NbLa3Sb5 in P6_3/mcm, #193
functional: r2SCAN+rVV10
rigidity modulus: 38 GPa
tensile modulus: 96 GPa

Sc4AlN3 in P63/mmc
functional: r2SCAN+rVV10
rigidity modulus: 113 GPa
tensile modulus: 271 GPa

ZrSi2-type titanium digermanide
functional: DFT (r2SCAN)
rigidity modulus: 80 GPa
tensile modulus: 195 GPa

AlGaMo4C2 in P-6m2, #187
functional: DFT (r2SCAN)
rigidity modulus: 113 GPa
tensile modulus: 286 GPa

Ni6CoZr2 in C2/m, #12
functional: DFT (r2SCAN)
rigidity modulus: 75 GPa
tensile modulus: 199 GPa

GaIn2Cu3Se6 in C2, #5
functional: r2SCAN+rVV10
rigidity modulus: 25 GPa
tensile modulus: 68 GPa

TaRu3 in P63/mmc
functional: DFT (r2SCAN)
rigidity modulus: 92 GPa
tensile modulus: 251 GPa

L12 lanthanum tristannide
functional: DFT (r2SCAN)
rigidity modulus: 28 GPa
tensile modulus: 73 GPa
lab value: Young's modulus 64 GPa (nanoindentation)

Cu4La3 in Immm, #71
functional: DFT (r2SCAN)
rigidity modulus: 14 GPa
tensile modulus: 38 GPa

Zr3Si2 in P4/mbm
functional: DFT (r2SCAN)
rigidity modulus: 94 GPa
tensile modulus: 231 GPa

AlGa2N3 in Cmc2_1, #36
functional: r2SCAN+rVV10
rigidity modulus: 119 GPa
tensile modulus: 300 GPa

CuTb4S3 in R-3m, #166
functional: DFT (r2SCAN)
rigidity modulus: 49 GPa
tensile modulus: 124 GPa